Simulation summary

r2SCAN+rVV10 predicts that TiNi2 (Cmcm) (+1% uniaxial strain along [010]) has a cell volume per atom of 12 Å³/atom.
DFT-r2SCAN gives Zn<sub>2</sub>SeTe (P3m1) (external pressure of 1 GPa) a cell volume per atom of 25 Å³/atom.
DFT-PBEsol predicts that TiSnS<sub>4</sub> (I-4) has a cell volume per atom of 25 Å³/atom.
MACE-MPA-0 (machine-learned potential) gives FeBe<sub>3</sub> (P4/mmm) (-0.8% [110] uniaxial strain) (remark: not the ground state) a cell volume per atom of 8 Å³/atom.
r2SCAN-L gives niobium diboride (R-3m) a cell volume per atom of 11 Å³/atom.
r2SCAN+D3(BJ) gives Lu<sub>3</sub>ScC<sub>2</sub>F<sub>4</sub> (Cm) a cell volume per atom of 14 Å³/atom.
DFT-r2SCAN gives V<sub>2</sub>Os (P-3m1) a cell volume per atom of 13 Å³/atom.
PET-OMat-S (machine-learned potential) gives MnPt<sub>2</sub>Ni<sub>9</sub> (P-3m1) a cell volume per atom of 12 Å³/atom.
r2SCAN+D3(BJ) predicts that As2Se3 (C2/m) has a cell volume per atom of 24 Å³/atom. Measurements on As2Se3 (C2/m) find a volume of 23.13 Å³/atom (diffraction).
SevenNet-l3i5 (machine-learned potential) predicts that K<sub>2</sub>NiSe<sub>2</sub> (Immm) has a cell volume per atom of 26 Å³/atom.
DFT-HSE06 gives PbHg<sub>4</sub>S<sub>5</sub> (Imm2) a cell volume per atom of 28 Å³/atom.
DFT-PBEsol predicts that Nb2Mo4IrPt (Pmmm) has a cell volume per atom of 16 Å³/atom.
DFT-PBEsol gives LiCd<sub>2</sub>InTeSe<sub>3</sub> (Cm) a cell volume per atom of 28 Å³/atom.
PET-OMat-S (machine-learned potential) gives Hf4CuN2S (P-6m2) a cell volume per atom of 15 Å³/atom.
DFT-HSE06 gives InGa<sub>3</sub>P<sub>4</sub> (P3m1) a cell volume per atom of 22 Å³/atom.
optPBE-vdW gives Hf<sub>2</sub>RhZn (Fm-3m) a cell volume per atom of 18 Å³/atom.